* VNb2ScB4 [P1, no. 1]: PBE atomic volume 11.2 Å³ per atom
* SnPb6S7 [R-3, no. 148], under uniaxial strain of -3% in the [11-20] direction, other dimensions fixed: PET-OMAD-S (machine-learned potential) E_strain 6.453 meV atom⁻¹, stress along the uniaxial loading direction (positive for tension) -2.816 GPa
* AlSc2Y2N5 [Cm, no. 8]: PBEsol computed band gap 0.37 eV
* rhombohedral LAO [R-3c, no. 167], 2 GPa: r²SCAN (remark: doubtful: it includes the strain energy of another functional's geometry) enthalpy with the Imma phase taken as zero -0.070 meV atom⁻¹
* HgPd2Ti [Fm-3m, no. 225]: PBEsol (remark: without LO-TO splitting) ω_max(Γ) 178 cm^-1
* Sn3ZrS8 [Pm, no. 6]: rev-vdW-DF2 ρ_calc 4.221 g/cm^3, average nearest-neighbor distance 2.578 Å, lattice parameter a 6.406 Å, b-axis length 3.672 Å, c lattice constant 11.77 Å, lattice angle β of the conventional cell 90.67 °
* Ga2SbAs [P3m1], +2% biaxial strain in the (0001) plane: PBE lattice strain Δd/d_0 of the (0001) planes -0.834 %
* TaNbCo4 [F-43m], +1% uniaxial strain along [001]: PBEsol computed band gap 0.00 eV
* face-centered cubic titanium: r²SCAN density of states N(E) averaged over approximately E_F ± 0.2 eV 1.576 states/eV per atom, average electron speed at the Fermi level 3.472 10⁵ m/s, shear modulus (VRH average) 39.69 GPa, aggregate Young's modulus Y (VRH) 106.7 GPa, energy with respect to the hexagonal close-packed structure 71.09 meV atom⁻¹, Poisson's ratio from the Hill-averaged bulk and shear moduli 0.344 [experiment: Ti (P63/mmc): shear modulus = 45 GPa (298 K, annealed), Young's modulus = 107 GPa (>99% pure); Ti (hcp, P63/mmc): Poisson's ratio = 0.34]
* Ni3PtGeSi3 [Pm, no. 6], -1.5% strain applied along the [001] axis: r²SCAN atomic volume 13.0 Å³ per atom
* PtNi [R-3m, no. 166]: LDA net spin moment 0.47 μ_B/atom [experiment: PtNi (disordered, Fm-3m): saturation moment per atom = 0.25 μB (disordered, vibrating sample magnetometer)]
* Al3TiHfC4 [P-6m2, no. 187]: PET-OMat-S (machine-learned potential) bulk modulus B_0 188 GPa
* GaTaO4 [P1]: TPSS orientationally averaged effective hole mass (harmonic average) 1.870 m_e
* IrO2 [P42/mnm]: PBE lattice parameter a 4.540 Å, c lattice constant 3.190 Å, ρ_calc 11.32 g/cm^3, average nearest-neighbor distance 1.981 Å [experiment: a = 4.49, c = 3.14 Å (rutile), density = 11.7 g/cm³ (tetragonal, 298 K)]
* ordered PtSe0.5Te1.5 [C2/m, no. 12]: PBEsol ρ_calc 10.18 g/cm^3, average nearest-neighbor distance 2.621 Å, lattice parameter a 10.16 Å, b-axis length 7.951 Å, c lattice constant 8.536 Å, lattice angle β of the conventional cell 126.2 °
* rutile SnO2 [P42/mnm]: PBE (remark: doubtful: it includes the strain energy of another functional's geometry) ΔE (vs. P63/mmc phase) -553.8 meV atom⁻¹
* wurtzite GaN [P63mc]: PBE atomic volume 11.8 Å³ per atom [experiment: volume = 11.52 Å³/atom (diffraction)]
* CaSO4 (calcium sulphate) [F-43m, no. 216], +0.5% strain applied along the [001] axis: PBEsol ρ_calc 1.494 g/cm^3, average nearest-neighbor distance 1.595 Å, shortest S–X distance (X in the first shell) 1.477 Å, longest S–neighbour distance in the first coordination sphere 1.477 Å, average strain perpendicular to the loading direction -0.236 % [experiment: unstrained CaSO4 (Cmcm): density = 2.96 g/cm³ (anhydrous)]
* ordered Sn0.2Si0.8C [R3m, no. 160], 3 GPa: r²SCAN computed band gap 1.38 eV
* ZrSiO4 [P2]: r²SCAN atomic volume 15.6 Å³ per atom [experiment: ZrSiO4 (I41/amd): volume = 10.93 Å³/atom (diffraction)]
* HfZr3C2N2 [Cm]: WC density of states N(E) averaged over approximately E_F ± 0.2 eV 0.259 states/eV per atom
* ordered W0.5Mo0.5S2 [P-6m2, no. 187], -2% strain applied along the [1-100] axis: PBE+D3(BJ) lattice parameter a 3.107 Å, c lattice constant 12.13 Å, ρ_calc 6.598 g/cm^3, average nearest-neighbor distance 2.388 Å, shortest W–X distance (X in the first shell) 2.392 Å, longest W–neighbour distance in the first coordination sphere 2.407 Å
* V6GeSi [Pm-3]: PBE (remark: doubtful: it includes the strain energy of another functional's geometry) enthalpy of formation -0.39 eV per atom
* GaInNAs [R3m, no. 160], 4 GPa: PBE (V − V_0)/V_0 -4.392 %
* Zr2GeSiO8 [Pmmm]: PBE electron effective mass m* 0.33 m_e
* Sr3CrN3 [P63/m], +1% uniaxial strain along [1-100]: PBE computed band gap 0.00 eV
* AlInO3 [R32, no. 155], +1.5% strain applied along the [1-100] axis: WC computed smallest direct gap 2.682 eV
* InGaO3 [Cm], -2.4% uniaxial strain along [010]: PBE (remark: doubtful: the result may have an error that comes from the set-up or the analysis) longest O–neighbour distance in the first coordination sphere 2.200 Å
* GaIn6Te6Se [R3m, no. 160], under biaxial strain of +1% in the (0001) plane: PBEsol lattice strain Δd/d_0 of the (0001) planes -1.189 %
* wurtzite indium(III) phosphide: r²SCAN enthalpy of formation -0.37 eV per atom [experiment: InP (F-43m): formation enthalpy = -88.7 kJ/mol (298 K)]
* AlB5P6 [P-6m2, no. 187]: PBE+D3(BJ) enthalpy of formation 0.37 eV per atom
* ordered Hf0.25Ti0.75O2 [P-4m2, no. 115], under biaxial strain of +1% in the (100) plane: SevenNet-0+D3(BJ) (machine-learned potential) E_strain 2.065 meV atom⁻¹, ⟨σ_∥⟩ (tension positive) 2.655 GPa